First-principles data

F7LiMgV [P1, No. 1], element: Li
functional: r²SCAN+U
calculated energy gap E_g of the framework with all Li atoms removed: 1.97 eV

RbCoO2 [C2]
functional: r²SCAN+U
largest atom-resolved magnetic moment: 2.72 Bohr magnetons
magnetization: 0.00 T
E(lowest non-FM order) − E(FM): -269 meV per magnetic atom

caesium tetrafluoroborate [P4/n, No. 85]
functional: DFT-HSE06
calculated E_gap: 9.92 eV

AsBaCaF [P4/nmm, No. 129]
functional: DFT-HSE06
calculated E_gap: 2.17 eV

cesium tetraiodoaluminate [I-4, No. 82]
functional: r²SCAN+rVV10
atomic volume: 43.4 Å^3/atom

BaCrCuS3 [Cmcm, No. 63]
functional: DFT-r2SCAN
largest atom-resolved magnetic moment: 2.92 Bohr magnetons
magnetization: 0.29 T
E(lowest non-FM order) − E(FM): 2 meV per magnetic atom

potassium manganese chloride [P4/mbm, No. 127]
functional: r²SCAN+U
magnetic moment: 0.00 μB/atom

Bi2GdIO4 [P4/mmm, No. 123]
functional: DFT-PBE
atomic volume: 19.3 Å^3/atom
experiment: volume = 18.45 Å³/atom (diffraction)